DFT results

Task: estimate the PET-MAD-S 1.6 (machine-learned potential) result for rhombohedral CdSrF4 (R-3m).
Answer: arithmetic mean of the Voigt and Reuss shear moduli 30.85 GPa, modulus of elasticity (Hill average) 83.14 GPa, elastic stiffness c11 126.1 GPa, elastic stiffness c12 72.55 GPa, elastic stiffness c13 71.71 GPa and elastic stiffness c33 134.2 GPa

Task: estimate the PET-OMat-S+D3(BJ) (machine-learned potential) result for triclinic As2Sb2SeS2Te3 (P-1).
Answer: arithmetic mean of the Voigt and Reuss shear moduli 18.15 GPa, modulus of elasticity (Hill average) 45.80 GPa, Γ-point frequency of the computational cell's topmost phonon branch 250.6 cm^-1 and excess enthalpy over a mechanical mixture of C2/m As2Sb2S3Te3 and C2/m As2Sb2Se3Te3 1.730 meV/atom

Task: estimate the PET-OMat-S (machine-learned potential) result for monoclinic SnCo3Mo3GeSi2 (Pm).
Answer: arithmetic mean of the Voigt and Reuss shear moduli 44.94 GPa, modulus of elasticity (Hill average) 124.2 GPa, Γ-point frequency of the computational cell's topmost phonon branch 485.4 cm^-1, VRH Poisson's ratio 0.382, longitudinal acoustic velocity (polycrystalline average) 5.415 km s⁻¹ and shear sound speed (polycrystalline) 2.369 km s⁻¹

Task: estimate the PBEsol result for CdHgSeTe (P3m1) (remark: doubtful).
Answer: arithmetic mean of the Voigt and Reuss shear moduli 12.92 GPa, modulus of elasticity (Hill average) 35.39 GPa, elastic stiffness c11 62.35 GPa, elastic stiffness c12 39.72 GPa, elastic stiffness c13 31.38 GPa and elastic stiffness c33 76.83 GPa

Task: estimate the PET-OMat-S (machine-learned potential) result for orthorhombic ordered Ta1.5Nb1.5Ga2 (Amm2).
Answer: arithmetic mean of the Voigt and Reuss shear moduli 101.9 GPa, modulus of elasticity (Hill average) 256.1 GPa and VRH Poisson's ratio 0.256

Q: What does MACE-MPA-0+D3(BJ) (machine-learned potential) give for InSb?
A: The arithmetic mean of the Voigt and Reuss shear moduli is 16.92 GPa, the modulus of elasticity (Hill average) is 45.09 GPa, the elastic stiffness c11 is 56.50 GPa, the elastic stiffness c12 is 39.05 GPa, the elastic stiffness c44 is 26.30 GPa and the VRH Poisson's ratio is 0.333.
In experiments on it, the shear modulus is 23 GPa (isotropic average), the Young's modulus is 61.9 GPa (zincblende, isotropic polycrystal average), the C11 is 67.2 GPa (zincblende, 298 K), the C12 is 36.7 GPa (zincblende, 298 K), the C44 is 30.2 GPa (cubic ZnS structure) and the Poisson's ratio is 0.298 (isotropic average of measured elastic constants).

Task: estimate the PET-OMAD-S (machine-learned potential) result for Be3Cu (C2/m).
Answer: arithmetic mean of the Voigt and Reuss shear moduli 77.41 GPa, modulus of elasticity (Hill average) 193.4 GPa, VRH Poisson's ratio 0.249, longitudinal acoustic velocity (polycrystalline average) 7.298 km s⁻¹, shear sound speed (polycrystalline) 4.218 km s⁻¹ and θD^el 679.3 K

Q: What does PBEsol give for cubic ordered InAs0.25P0.75 (P-43m)?
A: The arithmetic mean of the Voigt and Reuss shear moduli is 30.75 GPa, the modulus of elasticity (Hill average) is 79.45 GPa, the elastic stiffness c11 is 90.27 GPa, the elastic stiffness c12 is 50.38 GPa, the elastic stiffness c44 is 41.10 GPa and the VRH Poisson's ratio is 0.292.

Q: What does PBEsol give for cubic ordered GeTe0.25S0.75 (Pm-3m)?
A: The arithmetic mean of the Voigt and Reuss shear moduli is 49.85 GPa, the modulus of elasticity (Hill average) is 119.8 GPa, the Γ-point frequency of the computational cell's topmost phonon branch is 173.1 cm^-1, the VRH Poisson's ratio is 0.201, the longitudinal acoustic velocity (polycrystalline average) is 5.109 km s⁻¹ and the shear sound speed (polycrystalline) is 3.125 km s⁻¹.

Task: estimate the PET-OMAD-S (machine-learned potential) result for monoclinic Mo6W (C2/m).
Answer: arithmetic mean of the Voigt and Reuss shear moduli 96.44 GPa, modulus of elasticity (Hill average) 258.0 GPa, VRH Poisson's ratio 0.338, longitudinal acoustic velocity (polycrystalline average) 5.795 km s⁻¹, shear sound speed (polycrystalline) 2.870 km s⁻¹ and θD^el 385.6 K

Task: estimate the PET-OMat-S (machine-learned potential) result for orthorhombic Nb2GeS (Imm2).
Answer: arithmetic mean of the Voigt and Reuss shear moduli 78.28 GPa, modulus of elasticity (Hill average) 202.2 GPa, VRH Poisson's ratio 0.292, longitudinal acoustic velocity (polycrystalline average) 6.103 km s⁻¹, shear sound speed (polycrystalline) 3.309 km s⁻¹ and θD^el 428.6 K

Q: What does PBEsol give for diamond cubic Si (Fd-3m)?
A: The arithmetic mean of the Voigt and Reuss shear moduli is 61.43 GPa, the modulus of elasticity (Hill average) is 151.3 GPa, the elastic stiffness c11 is 156.5 GPa, the elastic stiffness c12 is 62.42 GPa, the elastic stiffness c44 is 73.45 GPa and the VRH Poisson's ratio is 0.231.
In the lab, Si (Fd-3m) shows a shear modulus of 66.2 GPa, a Young's modulus of 160 GPa (roughly), a C11 of 165.64 GPa (single crystal, 298 K, pure, ultrasonic), a C12 of 63.94 GPa (cubic, single crystal, 298 K), a C44 of 79.5 GPa (diamond cubic, single crystal, 300 K, picosecond acoustics phonon imaging) and a Poisson's ratio of 0.22 (298 K).

Q: What does PET-MAD-S 1.6 (machine-learned potential) give for trigonal Ga6N5As (P3m1)?
A: The arithmetic mean of the Voigt and Reuss shear moduli is 75.19 GPa, the modulus of elasticity (Hill average) is 194.0 GPa, the elastic stiffness c11 is 249.8 GPa, the elastic stiffness c12 is 112.7 GPa, the elastic stiffness c13 is 88.76 GPa and the elastic stiffness c33 is 306.1 GPa.

Task: estimate the PET-OMat-S+D3(BJ) (machine-learned potential) result for rhombohedral GaAlY4N6 (R3).
Answer: arithmetic mean of the Voigt and Reuss shear moduli 36.43 GPa, modulus of elasticity (Hill average) 99.54 GPa, elastic stiffness c11 176.5 GPa, elastic stiffness c12 123.4 GPa, elastic stiffness c13 106.0 GPa and elastic stiffness c33 126.6 GPa

Task: estimate the PET-MAD-S 1.6+D3(BJ) (machine-learned potential) result for rhombohedral Ga5P2As2Sb (R3m).
Answer: arithmetic mean of the Voigt and Reuss shear moduli 40.52 GPa, modulus of elasticity (Hill average) 101.2 GPa, elastic stiffness c11 125.7 GPa, elastic stiffness c12 38.98 GPa, elastic stiffness c13 32.74 GPa and elastic stiffness c33 142.6 GPa

Q: What does PET-OMat-S (machine-learned potential) give for Li4Mg3Bi (Im-3m)?
A: The arithmetic mean of the Voigt and Reuss shear moduli is 17.32 GPa, the modulus of elasticity (Hill average) is 43.20 GPa, the Γ-point frequency of the computational cell's topmost phonon branch is 313.6 cm^-1, the VRH Poisson's ratio is 0.247, the longitudinal acoustic velocity (polycrystalline average) is 4.049 km s⁻¹ and the shear sound speed (polycrystalline) is 2.348 km s⁻¹.

Task: estimate the PET-OMat-S (machine-learned potential) result for monoclinic GaAl5As4Sb2 (Cm).
Answer: arithmetic mean of the Voigt and Reuss shear moduli 35.40 GPa, modulus of elasticity (Hill average) 88.52 GPa, Γ-point frequency of the computational cell's topmost phonon branch 341.0 cm^-1, excess enthalpy over a mechanical mixture of Imm2 Al3As2Sb and Imm2 Ga3As2Sb -3.382 meV/atom, VRH Poisson's ratio 0.250 and hardness (Vickers, empirical estimate) 5.345 GPa

Q: What does PET-OMat-S (machine-learned potential) give for rhombohedral ordered In1.5Ga0.5S3 (R3)?
A: The arithmetic mean of the Voigt and Reuss shear moduli is 22.49 GPa, the modulus of elasticity (Hill average) is 61.08 GPa, the Γ-point frequency of the computational cell's topmost phonon branch is 323.9 cm^-1, the excess enthalpy over a mechanical mixture of R-3c In2S3 and R-3c Ga2S3 is 9.843 meV/atom, the VRH Poisson's ratio is 0.358 and the longitudinal acoustic velocity (polycrystalline average) is 4.697 km s⁻¹.

Q: What does PBE give for rhombohedral AlIn4PAs4 (R3m)?
A: The arithmetic mean of the Voigt and Reuss shear moduli is 28.37 GPa, the modulus of elasticity (Hill average) is 72.29 GPa, the elastic stiffness c11 is 96.22 GPa, the elastic stiffness c12 is 34.71 GPa, the elastic stiffness c13 is 28.50 GPa and the elastic stiffness c33 is 104.4 GPa.

Task: estimate the PBE result for trigonal Al6AsP2Sb3 (P31m).
Answer: arithmetic mean of the Voigt and Reuss shear moduli 33.93 GPa, modulus of elasticity (Hill average) 85.53 GPa, Γ-point frequency of the computational cell's topmost phonon branch 395.6 cm^-1 and excess enthalpy over a mechanical mixture of P3m1 Al2AsSb and P3m1 Al2PSb -1.086 meV/atom

Task: estimate the PET-MAD-S 1.6 (machine-learned potential) result for rhombohedral GaInS3 (R32).
Answer: arithmetic mean of the Voigt and Reuss shear moduli 26.36 GPa, modulus of elasticity (Hill average) 71.90 GPa, elastic stiffness c11 138.4 GPa, elastic stiffness c12 81.45 GPa, elastic stiffness c13 54.70 GPa and elastic stiffness c33 135.8 GPa

Q: What does PBEsol give for tetragonal ordered Si2.5Ge0.5N4 (I-4)?
A: The arithmetic mean of the Voigt and Reuss shear moduli is 137.0 GPa, the modulus of elasticity (Hill average) is 347.5 GPa, the excess enthalpy over a mechanical mixture of I-43d Ge3N4 and I-43d Si3N4 is 3.646 meV/atom, the VRH Poisson's ratio is 0.269, the hardness (Vickers, empirical estimate) is 20.68 GPa and the longitudinal acoustic velocity (polycrystalline average) is 10.53 km s⁻¹.

Task: estimate the PET-OMat-S (machine-learned potential) result for orthorhombic VTi2Zr2N5 (Imm2).
Answer: arithmetic mean of the Voigt and Reuss shear moduli 113.5 GPa, modulus of elasticity (Hill average) 294.3 GPa, VRH Poisson's ratio 0.297, longitudinal acoustic velocity (polycrystalline average) 7.919 km s⁻¹, shear sound speed (polycrystalline) 4.259 km s⁻¹ and θD^el 644.6 K

Task: estimate the PBE result for monoclinic Ga4PAs2Sb (Cm).
Answer: arithmetic mean of the Voigt and Reuss shear moduli 38.65 GPa, modulus of elasticity (Hill average) 95.02 GPa, VRH Poisson's ratio 0.229, hardness (Vickers, empirical estimate) 5.836 GPa, longitudinal acoustic velocity (polycrystalline average) 4.719 km s⁻¹ and shear sound speed (polycrystalline) 2.797 km s⁻¹